DFT results

When tetragonal CaAg2S2 (I41/amd, No. 141) is calculated with r²SCAN, the mean atomic volume is 21.6 Å^3/atom.
We ran r²SCAN on cubic FrRbKAs (F-43m, No. 216) and found that its net magnetic moment μ is 0.00 μ_B/atom.
When tetragonal Mg4Si (P4/mmm, No. 123) is calculated with r²SCAN, the formation energy per atom is 0.01 eV atom⁻¹.
When orthorhombic Au2RuTe3 (Pca21, No. 29) is calculated with r²SCAN+rVV10, the formation energy per atom is -0.08 eV atom⁻¹.
When KAl3Si (I4mm) is calculated with r²SCAN, the formation energy per atom is -0.03 eV atom⁻¹.
When trigonal Nb11Tc7O52 (P3, No. 143) is calculated with r²SCAN, the formation energy per atom is -2.19 eV atom⁻¹.
When rhombohedral Cu2FeRh3O7 (R3m, No. 160) is calculated with r²SCAN+U, the theoretical density is 6.72 g/cm³ and the E_hull (compound itself excluded from the hull) is 28 meV/atom.
When monoclinic AgCo2InTe6 (P21, No. 4) is calculated with r²SCAN+rVV10 (remark: the magnetic order is undecided), the net magnetic moment μ is 0.20 μ_B/atom.
When rhombohedral FePd3GaAl3 (R3m, No. 160) is calculated with r²SCAN, the net magnetic moment μ is 0.00 μ_B/atom.
When bixbyite-type Ti2O3 is calculated with HSE (remark: the magnetic order is undecided), the highest magnetic moment on any atom is 0.71 μ_B, the saturation magnetic polarisation Js is 0.11 T and the min(E_non-FM) − EFM is -1 meV per magnetic atom.
When triclinic SnNbF6 (P-1, No. 2) is calculated with r²SCAN+rVV10, the mean atomic volume is 15.6 Å^3/atom.
We ran r²SCAN on monoclinic Na3Os5Pb2 (P21/m, No. 11) and found that its net magnetic moment μ is 0.00 μ_B/atom.
We ran r²SCAN on trigonal InW6O6 (P-31m, No. 162) and found that its mean atomic volume is 15.0 Å^3/atom.
We ran r²SCAN on cubic Laves phase ScFe2 and found that its theoretical density is 5.96 g/cm³, its E_hull (compound itself excluded from the hull) is -76 meV/atom, its cohesive energy per atom is 4.62 eV atom⁻¹ and its Fermi-level density of states is 0.63 per eV per atom.
When orthorhombic ScIn3O6 (Pcca, No. 54) is calculated with r²SCAN, the mean atomic volume is 12.8 Å^3/atom.
In experiments on AgTaS3 (Cmc21), the volume is 18.39 Å³/atom (diffraction). When triclinic AgTaS3 (P-1, No. 2) is calculated with r²SCAN, the mean atomic volume is 21.6 Å^3/atom.
We ran r²SCAN+rVV10 on orthorhombic LaCu(CO3)2 (Pbcn, No. 60) (spin-paired calculation) and found that its theoretical density is 4.38 g/cm³ and its cohesive energy per atom is 6.06 eV atom⁻¹.
When TiGeMoS4 (Pbcm) is calculated with r²SCAN+rVV10, the theoretical density is 4.52 g/cm³, the E_hull (compound itself excluded from the hull) is 145 meV/atom and the cohesive energy per atom is 4.83 eV atom⁻¹.
We ran GGA-PBEsol on tetragonal Fe6BeGa (I41/amd, No. 141) and found that its rigidity modulus is 66 GPa and its Young's modulus (Y) is 175 GPa.
We ran r²SCAN on a tetragonal Co2CuAl3(110) slab (P4/mmm, No. 123) and found that its surface formation energy is 1.95 J m-2.
We ran r²SCAN on monoclinic ErFeZn2 (C2, No. 5) (remark: 4f moments left out; the magnetic order is undecided) and found that its net magnetic moment μ is 0.14 μ_B/atom.
We ran r²SCAN+rVV10 on orthorhombic ZnInPTe (Pmn21, No. 31) and found that its rigidity modulus is 29 GPa and its Young's modulus (Y) is 75 GPa.
Measurements on MgS (Fm-3m) find a bulk modulus of 78.9 GPa. When tetragonal MgS (I4/mcm, No. 140) is calculated with r²SCAN, the bulk modulus B0 is 56 GPa.
We ran r²SCAN+rVV10 on an orthorhombic SiNBr(100) slab (Pbca, No. 61) and found that its surface formation energy is 0.13 J m-2.